KNb₃O₈ (potassium triniobate) (space group Cmcm, #63) by DFT (PBEsol) -> calculated direct band gap 2.73 eV
HgTe (space group F-43m) by vdW-DF-cx -> formation enthalpy -0.07 eV atom⁻¹ [experiment: formation enthalpy = -7.6 kcal/mol (298 K)]
Cs₂AgF₄ (space group Cmce, #64) by r2SCAN meta-GGA -> formation enthalpy -2.31 eV atom⁻¹
LiMgVO₄ (space group Cmcm, #63) by HSE06+D3 (remark: of the electrons alone, at long wavelengths) -> refractive index 1.82, birefringence 0.0272
NaInSe₂ (space group R3̄m, #166) by DFT (PBEsol) -> mean atomic volume 23.8 Å³/atom [experiment: volume = 23.79 Å³/atom (diffraction)]
NaNO2 (space group Imm2) by r2SCAN+D3, Reuss's bound, as under hydrostatic pressure -> B_0 31 GPa [experiment: bulk modulus = 21.9 GPa (single crystal, X-ray diffraction in a diamond anvil cell)]
ferroelectric LiTaO3 (space group R3c) by HSE06 hybrid DFT -> length of lattice vector a 5.135 Å, unit cell dimension c 13.773 Å [experiment: a = 5.154, c = 13.781 Å (single crystal, 298 K, congruent composition)]
Gd₃Ga₅O₁₂ (gadolinium gallium garnet) (space group Ia3̄d, #230) by RPBE -> calculated E_gap 3.11 eV [experiment: band gap = 5.7 eV (garnet, 298 K)]